First-principles data

| formula | symmetry | system | method | remark | result | observed |
|---|---|---|---|---|---|---|
| tetragonal HgBeS<sub>2</sub> | #122 | silver atom occupying a beryllium lattice site, substitution level 1/8 | HSE06 hybrid DFT | doubtful: differences from other cells or methods may come from unequal k-meshes, smearings or other settings | calculated widest gap near the Fermi level 1.634 eV; net spin moment of the cell 1 μB; largest spin moment on one atom 0.157 μB | - |
| BaSr2Ca4 | P3m1 | - | r2SCAN meta-GGA | - | volume 50 Å³/atom | - |
| trigonal NbTa<sub>4</sub>CN<sub>4</sub> | #156 | neutral tantalum-on-niobium antisite defect, 40 atoms/cell | HSE06 hybrid DFT | - | density of states within about 0.4 eV of the Fermi level 0.237 states/eV per atom | - |
| monoclinic ordered Cd<sub>0.6</sub>Hg<sub>0.4</sub>Te | #8 | - | r2SCAN meta-GGA | - | lattice constant a 15.38 Å; lattice constant b 4.647 Å; lattice constant c 11.37 Å | - |
| cubic Al<sub>2</sub>CuCo | #225 | neutral aluminum-on-copper antisite defect, vs. pure elements, 32 atoms/cell | PET-OMat-S (machine-learned potential) | - | formation energy 0.8 eV | - |
| rhombohedral Cu<sub>2</sub>AgNi | #160 | - | HSE06 hybrid DFT | doubtful | net magnetic moment 0.2 μB/atom | - |
| orthorhombic IrPTe(001) | #61 | film 12.2 angstroms in thickness | rev-vdW-DF2 | - | calculated smallest direct gap 0.764 eV | - |
| hexagonal InPdPtLa | #187 | gold atom occupying a platinum lattice site, substitution level 1/8 | WC | doubtful: it includes the strain energy of another functional's geometry | substitution energy 0.4 eV | - |
| MoSe3 | Cmcm | - | GFN1-xTB (tight binding) | - | density of states within about 0.4 eV of the Fermi level 0.407 states/eV per atom; shear modulus (Hill average) 18.26 GPa; Young's modulus (Hill average) 47.61 GPa; Poisson's ratio (Hill average) 0.304 | - |
| 1T-SiTe<sub>2</sub> | #164 | - | r2SCAN+rVV10 | - | lattice constant a 3.783 Å; lattice constant c 6.778 Å; density 5.599 g/cm³; mean distance to the nearest neighbour 2.713 Å; mean distance from Si to its 6 nearest neighbours 2.713 Å | SiTe2 (CdI2 type, P-3m1): density = 4.39 g/cm³ (pycnometry) |
| TaW5 | C2/m | (100) surface, 4.8 Å film | BEEF-vdW | - | density of states within about 0.2 eV of the Fermi level 1.435 states/eV per atom | - |
| orthorhombic Al<sub>5</sub>Co<sub>6</sub>Ta(010) | #65 | film 18.3 angstroms in thickness | r2SCAN meta-GGA | doubtful | surface energy 2.1 J/m2 | - |
| monoclinic GaAl<sub>5</sub>Te<sub>6</sub> | #8 | - | r2SCAN+D3(BJ) | doubtful | mean electron effective mass 0.29 m_e | - |
| stannite Cu2HgSnSe4 | I-42m | Zr substituting for Cu, 1 in 8 | r2SCAN meta-GGA | - | lattice constant a 5.909 Å; lattice constant c 11.82 Å; mean distance from the doped site to its 4 nearest neighbours 2.564 Å; change in volume per atom 4.531 % | - |
| monoclinic Ga<sub>2</sub>InTe<sub>2</sub>Se | #8 | two-dimensional crystal, 2-layer | TASK | - | calculated band gap 2.1 eV | - |
| monoclinic Al<sub>4</sub>ZnGeN<sub>6</sub> | #8 | carbon atom occupying a nitrogen lattice site (site 4 of 4), substitution level 1/18 | EV93 | - | net spin moment of the cell 0.997 μB; largest spin moment on one atom 0.289 μB | - |
| cubic Cr<sub>2</sub>WTa | #225 | iron atom occupying a chromium lattice site, substitution level 1/16 | OFR2 | doubtful: it includes the strain energy of another functional's geometry | substitution energy 0.0 eV | - |
| rhombohedral Sb<sub>4</sub>Se<sub>3</sub> | #166 | neutral selenium vacancy (6-fold site), 28 atoms/cell | r2SCAN+D3(BJ) | - | mean outward shift of the defect site's first shell of neighbours -0.111 Å; largest shift of a host atom 0.471 Å | - |
| Ba2Zn | - | (110) film, about 12 Å thick, with Sr for the outermost Ba | HSE06 hybrid DFT | - | calculated band gap 0.0 eV | - |
| Cs3GeF7 | P4/mbm | Sb substituting for Ge, 1 in 4 | DFT-LDA | - | net spin moment of the cell 1 μB; largest spin moment on one atom 0.603 μB | - |
| orthorhombic AlZnFeMn | #47 | - | PBEsol+SOC | - | net magnetic moment 1.2 μB/atom | - |
| monoclinic NiZr<sub>2</sub>S<sub>4</sub>(010) | #8 | film 9.1 angstroms in thickness | SevenNet-l3i5 (machine-learned potential) | - | surface energy 0.8 J/m2 | - |
| monoclinic AgLaGeTe<sub>3</sub> | #11 | neutral tellurium vacancy (next to 1 Ag, 2 Ge and 3 La), vs. pure elements, 24 atoms/cell | optB88-vdW | doubtful: it includes the strain energy of another functional's geometry | formation energy 2.3 eV | - |
| Th3P4-type Hf<sub>3</sub>N<sub>4</sub> | - | palladium atom occupying a hafnium lattice site, substitution level 1/12 | HSE06 hybrid DFT | - | substitution energy 8.9 eV | - |
| orthorhombic CdRb<sub>2</sub>O<sub>2</sub> | #60 | - | GGA-PBEsol | - | volume 21 Å³/atom | - |
| RbMnP | P4/nmm | - | HSE12s | - | net magnetic moment 1.5 μB/atom | - |
| zircon-type VBiO<sub>4</sub> | - | silver atom occupying a vanadium lattice site, substitution level 1/6 | WC | doubtful: the moment doesn't fit the electron count, so bands are partly filled on this k-mesh | calculated widest gap near the Fermi level 1.498 eV; calculated gap between filled and empty levels 0.000 eV | - |
| cubic ordered Li<sub>2</sub>Te<sub>0.25</sub>S<sub>0.75</sub> | #221 | - | GGA-PBEsol | - | density 2.301 g/cm³; mean distance to the nearest neighbour 2.516 Å; lattice constant a 5.863 Å; mean distance from S to its 8 nearest neighbours 2.503 Å; mean distance from Te to its 8 nearest neighbours 2.653 Å | - |
| rhombohedral Sn<sub>3</sub>Pt<sub>2</sub> | #167 | - | mBEEF | doubtful | density of states within about 0.2 eV of the Fermi level 0.327 states/eV per atom | - |
| hexagonal ordered MoS<sub>1.5</sub>Se<sub>0.5</sub> | #187 | iodine atom occupying a sulfur lattice site (site 3 of 3), substitution level 1/18 | SCAN | - | calculated widest gap near the Fermi level 0.477 eV; calculated gap between filled and empty levels 0.000 eV | MoS1.5Se0.5 (alloy, P63/mmc): optical gap = 1.79 eV (1 layer, photoluminescence) |
| hexagonal ZnPbSe<sub>2</sub> | #186 | - | evGW0@PBEsol | - | calculated band gap 1.2 eV | - |
| LaIrAl3 | I4mm | - | r2SCAN+D3(BJ) | - | volume 20 Å³/atom | - |